First-principles data

Formula	Space group	Case	experiment	Theory	Bulk modulus [GPa]
calcite-type CdCO₃	-	-	bulk modulus = 97 GPa (calcite structure, powder, 300 K, high-pressure energy-dispersive XRD)	r2SCAN meta-GGA	107
antiperovskite Sc₃InN	Pm3̄m, cubic	-	-	DFT (PBE)	106
Li₂BaO(O₂)	P4/mmm, tetragonal	-	-	r2SCAN meta-GGA	69
MgB2O4	Pc	-	-	r2SCAN meta-GGA	168
L12 TiIr₃	-	-	-	DFT (PBE)	297
NbOI₂	C2, monoclinic	-	-	r2SCAN+rVV10	30
β-Al₂TiO₅	-	-	-	r2SCAN meta-GGA	203
K₂Be(CO₃)₂	C2/c, monoclinic	-	-	r2SCAN+rVV10	43
W₂Ir₂PtB₅	Imm2, orthorhombic	-	-	r2SCAN meta-GGA	307
NaInTe₂	I4̄2d, tetragonal	-	-	r2SCAN+rVV10	20
Li₂GeTeO₆	P3̄1c, trigonal	-	-	r2SCAN meta-GGA	90
Re	Pm3̄n, cubic	no spin	Re (hcp, P63/mmc): bulk modulus = 372 GPa (earlier compression experiment)	DFT (PBE)	356
Li₄YCl₅	P6₃/mmc, hexagonal	-	-	r2SCAN meta-GGA	39
TaNi2Os	Pmmn	-	-	r2SCAN meta-GGA	274
LiO₃	Imm2, orthorhombic	-	-	r2SCAN+rVV10	48
AcCuP	P6₃/mmc, hexagonal	-	-	r2SCAN meta-GGA	92
YCuZnSi₂	I4̄m2, tetragonal	-	-	DFT (PBE)	101
K₃Ta₃O₆(BO₃)₂	P6̄2m, hexagonal	-	-	r2SCAN meta-GGA	166
BaSi2As2	P42mc	-	-	r2SCAN+rVV10	59
Mg₂Rh₂Zn₃Pb	P6₃/mmc, hexagonal	-	-	r2SCAN meta-GGA	90
Tl₂PtCl₆	Fm3̄m, cubic	-	-	r2SCAN meta-GGA	19
CrMnB₄	P6̄m2, hexagonal	-	-	DFT (PBE)	274
FeGaO(PO₄)	C2/m, monoclinic	-	-	r2SCAN meta-GGA	81
Zr3Be5Zn	P-62m	-	-	r2SCAN meta-GGA	122